Computed values

tetragonal Pd<sub>3</sub>Sc<sub>2</sub>Y [P4/mmm] ((001) biaxial strain, ε = +0.8%) was studied in vdW-DF-C09, where its D(E) averaged from about 0.2 eV below to about 0.2 eV above E<sub>F</sub> equals 0.689 states/eV per atom.

monoclinic PtCs<sub>2</sub>IClBr<sub>2</sub> [Pm] was studied in r2SCAN meta-GGA, where its calculated band gap equals 1.87 eV.

Within WC, monoclinic Ir<sub>2</sub>CrTe<sub>4</sub> [C2/m] is found to have a magnetization M of 0.55 μB per atom.

triclinic C<sub>17</sub>H<sub>10</sub>N<sub>5</sub>O<sub>8</sub>Te<sub>4</sub> [P-1] was studied in rVV10, where its hole effective mass (harmonic mean over directions) equals 0.981 mₑ, its modulus of rigidity (Hill average) equals 5.20 GPa, its Young's modulus (Voigt–Reuss–Hill average) equals 14.05 GPa and its polycrystalline Poisson's ratio ν (Hill average) equals 0.351.

Within rVV10, C12H14Cl2P2O8 [P-1] (remark: without LO-TO splitting) is found to have a top zone-centre optical mode of 3131 1/cm.

Within DFT (PBEsol), monoclinic ZrSi<sub>6</sub>C<sub>3</sub>Ge<sub>4</sub> [Cm] is found to have a D(E) averaged from about 0.4 eV below to about 0.4 eV above E<sub>F</sub> of 0.235 states/eV per atom.

monoclinic Ir<sub>2</sub>Co<sub>3</sub>Si<sub>5</sub> [C2/m] (-0.8% axial strain in the [100] direction) was studied in DFT (PBEsol), where its D(E) averaged from about 0.2 eV below to about 0.2 eV above E<sub>F</sub> equals 0.517 states/eV per atom, its E<sub>strained</sub> − E<sub>unstrained</sub> equals 0.433 meV per atom and its uniaxial stress σ (positive in tension) equals -1.324 GPa.

Within r2SCAN+rVV10, hexagonal AlMn<sub>3</sub> [P6<sub>3</sub>/mmc] (remark: not the ground state; doubtful) is found to have an orbital magnetic moment μ<sub>L</sub> of the most magnetic species of 0.002 Bohr magnetons.

V7W5 [Cmmm] was studied in r2SCAN meta-GGA, where its D(E) averaged from about 0.4 eV below to about 0.4 eV above E<sub>F</sub> equals 1.017 states/eV per atom.

Within BEEF-vdW, trigonal Ga<sub>2</sub>TeSe [P-3m1] is found to have a heat of formation of -0.47 eV per atom.

CaCo2Ge2 [I4/mmm] (on the lattice of CaCo2Sn2) was studied in DFT (PBEsol) (remark: doubtful: a control may not isolate what it is meant to, or may not be quite as described), where its D(E) averaged from about 0.2 eV below to about 0.2 eV above E<sub>F</sub> equals 0.738 states/eV per atom.

YbCo2Ga2 [I4/mmm] (-2% biaxial strain in the (001) plane) was studied in DFT (PBEsol), where its calculated band gap equals 0.00 eV.

Within r2SCAN+D3(BJ), monoclinic CdTa<sub>2</sub>Br<sub>6</sub> [C2/m] is found to have a lattice constant a of 14.95 Å, a cell length b of 3.576 Å, a cell length c of 9.021 Å, a volumetric mass density of 6.931 g/cc, an average distance from each atom to its closest neighbor of 2.677 Å and a conventional unit-cell parameter β of 108.7 °.

rutile vanadium(IV) oxide [P4<sub>2</sub>/mnm] was studied in DFT (PBEsol), where its heat of formation equals -2.37 eV per atom. Experimentally, it has a formation enthalpy of -713 kJ/mol (tetragonal).

Within revTPSS, rhombohedral RuIr<sub>3</sub>O<sub>8</sub> [R-3] is found to have a D(E) averaged from about 0.4 eV below to about 0.4 eV above E<sub>F</sub> of 0.610 states/eV per atom.

Within DFT (PBEsol), tetragonal Ga<sub>2</sub>SiSe [I-42d] is found to have a hole effective mass (harmonic mean over directions) of 0.169 mₑ, a modulus of rigidity (Hill average) of 34.32 GPa, a Young's modulus (Voigt–Reuss–Hill average) of 86.92 GPa, a c<sub>11</sub> of 92.21 GPa and a c<sub>12</sub> of 48.74 GPa.

Within LAK, trigonal Al<sub>3</sub>Ni<sub>2</sub>Ru<sub>4</sub>Ti<sub>3</sub> [P-3m1] (ordering with P-3m1 symmetry, 67% of pairs unlike) (remark: doubtful: it includes the strain energy of another functional's geometry) is found to have a heat of formation of -0.81 eV per atom.

hexagonal Al<sub>4</sub>Pt<sub>6</sub>CaSr [P6/mmm] was studied in r2SCAN-L, where its calculated band gap equals 0.00 eV.

Within DFT (PBEsol), monoclinic Ga<sub>4</sub>In<sub>4</sub>As<sub>6</sub>BiSb [Pm] is found to have a volume of 27.3 A^3/atom.

Within vdW-DF, hexagonal NbS<sub>2</sub> (niobium(IV) sulfide) [P-6m2] (shear strain of +4.5% between the [11-20] and [1-100] directions) is found to have a D(E) averaged from about 0.4 eV below to about 0.4 eV above E<sub>F</sub> of 0.712 states/eV per atom.

rhombohedral GaBN<sub>2</sub> [R3m] was studied in PET-OMAD-S (machine-learned potential), where its heat of formation equals -0.59 eV per atom.

Within r2SCAN meta-GGA, B1 yttrium monoantimonide is found to have a volume of 30.0 A^3/atom. Experimentally, it has a volume of 29.28 Å³/atom (diffraction).

Within SCAN, tetragonal Ga<sub>3</sub>HgIr<sub>4</sub> [P4/mmm] (remark: doubtful: it includes the strain energy of another functional's geometry) is found to have a heat of formation of -0.05 eV per atom.

Within r2SCAN+SOC, rhombohedral Pb<sub>4</sub>GeS<sub>2</sub>Se<sub>3</sub> [R-3m] is found to have a volume of 26.7 A^3/atom.

tetragonal Ti<sub>4</sub>SrBa<sub>3</sub>O<sub>10</sub> [I4/mmm] was studied in DFT (PBEsol), where its volumetric mass density equals 5.693 g/cc, its average distance from each atom to its closest neighbor equals 2.134 Å, its lattice constant a equals 5.564 Å, its cell length c equals 16.04 Å and its average distance from the Sr site to its 12 nearest neighbors equals 2.814 Å.

Within GAM, orthorhombic BiTi<sub>2</sub>Sb<sub>3</sub> [Fmm2] (+1% biaxial strain in (001), no Poisson relaxation) is found to have a D(E) averaged from about 0.2 eV below to about 0.2 eV above E<sub>F</sub> of 0.475 states/eV per atom, an E<sub>strained</sub> − E<sub>unstrained</sub> of 1.393 meV per atom and a mean in-plane normal stress in the tension-positive convention of 1.757 GPa.

Within r2SCAN+D3(BJ)-ATM, monoclinic C<sub>5</sub>H<sub>5</sub>ClIP [P2<sub>1</sub>/m] (remark: doubtful) is found to have a hole effective mass (harmonic mean over directions) of 2.314 mₑ.

Within r2SCAN+D3(BJ), trigonal Pt<sub>2</sub>Sn<sub>2</sub>TaSe<sub>10</sub> [P-3m1] (+0.8% axial strain in the [1-100] direction) is found to have a D(E) averaged from about 0.4 eV below to about 0.4 eV above E<sub>F</sub> of 0.200 states/eV per atom, an E<sub>strained</sub> − E<sub>unstrained</sub> of 0.561 meV per atom and a uniaxial stress σ (positive in tension) of 0.919 GPa.

Within DFT (PBEsol), monoclinic GdNbO<sub>4</sub> (gadolinium orthoniobate) [C2/c] (-1% axial strain in the [010] direction) (remark: doubtful) is found to have an electron band mass of 2.85 mₑ.

monoclinic ZnNaRbTe<sub>2</sub> [C2/c] was studied in r2SCAN meta-GGA, where its volume equals 35.5 A^3/atom.

cubic IrFe<sub>4</sub>Ti [F-43m] (moments at tetrahedral angles) was studied in DFT (PBEsol), where its D(E) averaged from about 0.2 eV below to about 0.2 eV above E<sub>F</sub> equals 1.498 states/eV per atom, its largest atomic spin magnetic moment equals 1.391 Bohr magnetons and its relative energy ΔE (FM start = 0) equals 98.33 meV per Fe atom.

CoNi5 [Cmmm] was studied in SevenNet-l3i5 (machine-learned potential), where its bulk modulus B<sub>0</sub> equals 230 GPa.